{"compound": "RbBSe3", "space_group": "P21/c", "system": "+1.6% biaxial strain in the (100) plane, other dimensions held", "method": "PBEsol", "hole mass (harmonic mean over directions) [m_e]": 1.157, "energy relative to the unstrained cell [meV/atom]": 1.254, "mean in-plane stress, positive in tension [GPa]": 0.729}
{"compound": "Na2BiSbO4", "space_group": "C2", "system": "C2 order with 67% unlike pairs", "method": "MACE-MPA-0+D3(BJ) (machine-learned potential)", "volume [Å³ per atom]": 15.2}
{"compound": "InBi", "space_group": "Pmmn", "method": "r2SCAN", "remark": "doubtful", "energy relative to the F-43m structure [meV/atom]": 79.31}
{"compound": "ordered Ge0.75Si0.25O2", "space_group": "Cmmm", "system": "+1.5% biaxial strain in the (100) plane", "method": "PBE", "remark": "without LO-TO splitting", "highest zone-center phonon frequency [cm⁻¹]": 791}
{"compound": "Mn2ZnCoGe2", "space_group": "P-6m2", "method": "optB88-vdW", "remark": "doubtful: it includes the strain energy of another functional's geometry", "formation energy [eV per atom]": 0.10}
{"compound": "TaZn3", "space_group": "Pm-3m", "method": "PET-OMAD-S (machine-learned potential)", "formation energy [eV per atom]": -0.10}
{"compound": "MnCoB2", "space_group": "Pmn2_1", "method": "PBEsol", "volume [Å³ per atom]": 7.9}
{"compound": "Hf5C2N3", "space_group": "I4/mmm", "method": "MACE-MPA-0 (machine-learned potential)", "formation energy [eV per atom]": -1.53}
{"compound": "body-centered tetragonal C", "method": "r2SCAN", "bulk modulus [GPa]": 417, "experiment": "C (diamond, Fd-3m): bulk modulus 435 GPa"}
{"compound": "VAlO3", "space_group": "R-3", "system": "-4.5% biaxial strain in the (0001) plane", "method": "HSE06", "net magnetic moment [μB per atom]": 0.40}
{"compound": "ReMoTe4", "system": "2D sheet", "method": "PBEsol", "density of states within about 0.2 eV of the Fermi level [states/eV per atom]": 0.357, "mean in-plane Young's modulus of the sheet [N/m]": 78.73}
{"compound": "Al3InN4", "space_group": "Pm-3m", "system": "at 6 GPa", "method": "LDA", "static dielectric constant": 34.2}
{"compound": "Fe3Sn", "space_group": "Fm-3m", "system": "no spin", "method": "r2SCAN", "volume [Å³ per atom]": 12.4, "experiment": "Fe3Sn (P63/mmc): volume 13.98 Å³/atom (diffraction)"}
{"compound": "AuGaS2", "space_group": "P-6m2", "method": "LDA", "density of states within about 0.4 eV of the Fermi level [states/eV per atom]": 0.403}
{"compound": "KLuS2", "space_group": "R-3m", "method": "LDA", "volume [Å³ per atom]": 23.0, "experiment": "volume 24.61 Å³/atom (301 K, diffraction)"}
{"compound": "Cd4SSeTe2", "space_group": "Pm", "method": "PBEsol", "formation energy [eV per atom]": -0.46}
{"compound": "Rh4Ti3Al", "space_group": "Im-3m", "method": "MACE-MPA-0 (machine-learned potential)", "elastic constant C11 [GPa]": 171.2, "elastic constant C12 [GPa]": 178.9, "elastic constant C44 [GPa]": 64.24}
{"compound": "cristobalite-like BPO4", "method": "MACE-MPA-0 (machine-learned potential)", "shear modulus (Hill average) [GPa]": 60.90, "Young's modulus (Hill average) [GPa]": 134.2, "elastic constant C11 [GPa]": 154.6, "elastic constant C12 [GPa]": -45.27, "elastic constant C13 [GPa]": 41.24, "elastic constant C33 [GPa]": 148.2}
{"compound": "ordered NbSSe0.5Te0.5", "space_group": "P3m1", "method": "PBE", "calculated band gap [eV]": 0.00}
{"compound": "Sc2AlGaSiO8", "space_group": "Cm", "system": "+2% biaxial strain in the (010) plane, other dimensions held", "method": "PBEsol", "mean electron effective mass [electron masses]": 0.82}
{"compound": "LuEu2Rh2Si3", "space_group": "Cmcm", "method": "PBE+U", "lattice constant a [Å]": 4.148, "lattice constant b [Å]": 11.96, "lattice constant c [Å]": 13.72}
{"compound": "Pb2ZrSnO6", "space_group": "P4mm", "method": "r2SCAN", "mean electron effective mass [electron masses]": 0.34}
{"compound": "HfNb3Si3Ge", "space_group": "Pm", "system": "+0.5% uniaxial strain along [010]", "method": "WC", "density of states within about 0.2 eV of the Fermi level [states/eV per atom]": 0.576}
{"compound": "Ca2ZnGe3H2", "space_group": "Pm", "system": "+1.6% biaxial strain in the (100) plane", "method": "PBE", "longest distance from Zn to its first shell of neighbours [Å]": 1.752, "strain normal to the (100) plane [%]": -1.071}
{"compound": "WNbC2", "space_group": "Pmm2", "method": "LDA", "density of states within about 0.2 eV of the Fermi level [states/eV per atom]": 0.607, "mean Fermi velocity [10⁵ m/s]": 3.725}
{"compound": "PbSb2O6", "space_group": "R3", "method": "r2SCAN+rVV10", "lowest optical phonon at the zone centre (negative if imaginary) [cm⁻¹]": 44.57}
{"compound": "BN", "space_group": "Fmm2", "system": "at 4 GPa", "method": "r2SCAN+rVV10", "calculated smallest direct gap [eV]": 5.197, "experiment": "BN (hexagonal (layered), P63/mmc): smallest direct gap 6.42 eV (film, 300 K, photocurrent excitation spectroscopy)"}
{"compound": "ordered Sr0.5Ca0.5RuO3", "space_group": "Imm2", "system": "+2% uniaxial strain along [100]", "method": "SevenNet-l3i5 (machine-learned potential)", "energy relative to the unstrained cell [meV/atom]": 2.232, "uniaxial stress, positive in tension [GPa]": 2.939}
{"compound": "CuRh2N2Cl2", "space_group": "R3m", "system": "+2.25% biaxial strain in the (11-20) plane", "method": "PET-OMAD-S (machine-learned potential)", "energy relative to the unstrained cell [meV/atom]": 7.743, "mean in-plane stress, positive in tension [GPa]": 3.828}
{"compound": "Cu2TlSe2", "space_group": "I4/mmm", "system": "-1.2% biaxial strain in the (100) plane", "method": "r2SCAN+rVV10", "density of states within about 0.2 eV of the Fermi level [states/eV per atom]": 0.457}
{"compound": "TaTi2VSi4", "space_group": "Pmm2", "system": "at 16 GPa", "method": "PBEsol", "longest distance from Si to its first shell of neighbours [Å]": 2.805, "change in volume [%]": -8.300}
{"compound": "In2GaAlO6", "space_group": "R3", "system": "+2.4% uniaxial strain along [1-100]", "method": "PBE", "mean transverse strain [%]": -0.715}